Crystal	Symmetry	System	Theory	Calculated band-gap energy [eV]	measured
Pd<sub>2</sub>B(110) slab	Pnnm	film 13.8 angstroms in thickness	vdW-DF	0.0	-
Mg2LaZn2Sn2	-	(11-20) film, about 9 Å thick (on the ordered crystal's own axes), with In for the outermost Mg	HSE06	0.0	-
Hf<sub>3</sub>Cr<sub>2</sub>N<sub>5</sub>(110) slab	I4/mmm	film 8.8 angstroms in thickness	PBEsol+DMFT	0.0	-
Mg<sub>3</sub>PtPd<sub>2</sub>	P4/mmm	-	HSE06	0.0	-
SrScAgTe2Se	Cmc21	-	HSE06	1.2	-
Pt<sub>4</sub>NiAl<sub>5</sub>	Cmmm	-	LDA	0.0	-
NbWSnS<sub>6</sub>	Cm	-	vdW-DF3-opt2	0.0	-
V6MoMn	P4/mmm	-	HSE06	0.0	-
La<sub>3</sub>BiO<sub>3</sub>	C2/m	-	HSE06	1.1	-
Mn<sub>6</sub>Ge<sub>2</sub>P(10-10) slab	P-62m	film 10.9 angstroms in thickness	r2SCAN+rVV10	0.0	-
double perovskite strontium yttrium tantalate	-	-	HISS+SOC	6.3	band gap 4.7 eV (powder, diffuse reflectance)
Ru<sub>3</sub>Ir	P-6m2	-	r²SCAN	0.0	-
SrMgAg2Ga2	-	(10-10) film, about 12 Å thick, with Hg for the outermost Ag	PBEsol	0.0	-
Fe<sub>4</sub>Pt<sub>2</sub>Pd<sub>2</sub>Ni(100) slab	C2/m	film 21.5 angstroms in thickness	PBEsol	0.0	-
Ga<sub>2</sub>AlN<sub>2</sub>P(100) slab	Imm2	film 5.1 angstroms in thickness	HSE06	2.2	-
ScAuAg	P4/nmm	-	HSE06	0.0	-
Na2CdSiSe4	I-4	(100) surface, 6.7 Å film	HSEsol	2.9	-
ScHfN<sub>2</sub>(11-20) slab	R-3m	film 9.5 angstroms in thickness	HSE12s	0.0	-
WMoSSe<sub>3</sub>	P2/m	two-dimensional crystal, 2 monolayers	r2SCAN+rVV10	1.5	-
Sc4Ir3Ag	R-3m	(11-20) surface, 6.8 Å film	HSE06	0.0	-
YRh<sub>2</sub>GaSi(100) slab	P4/nmm	film 6.1 angstroms in thickness	HISS	0.0	-
La<sub>4</sub>PdZn(101) slab	P4/mcc	film 9.3 angstroms in thickness	PBEsol	0.0	-
HgAl2Te2Se2	P1	-	PBEsol	1.2	-
Na<sub>2</sub>ThAs<sub>2</sub>(10-11) slab	P-3m1	film 6.9 angstroms in thickness	HSE06	0.8	-
ErPd2Si2	I4/mmm	-	PBEsol	0.0	-
Sc<sub>4</sub>Ru<sub>3</sub>Ga(10-10) slab	R-3m	film 3.9 angstroms in thickness	HSE06	0.0	-
HfTaSe	P4/nmm	two-dimensional crystal, 3 monolayers	rVV10	0.0	-
Cd<sub>4</sub>ZnSe<sub>5</sub>	I-4	-	HSE06	1.6	-
Nb<sub>2</sub>IrAl<sub>3</sub>	-	film with its surfaces parallel to the (10-10) planes, thickness ≈ 9 Å, indices referred to the ordered cell, Ga substituted for the outermost Al	HSE06	0.0	-
HfTi3S8	R-3m	-	HSE06	0.4	-
Cs2PdTe2	Immm	(010) surface, 12.3 Å film	r²SCAN	0.4	-
TiRh<sub>4</sub>Al<sub>5</sub>(110) slab	P4/mmm	film 8.3 angstroms in thickness	HISS	0.0	-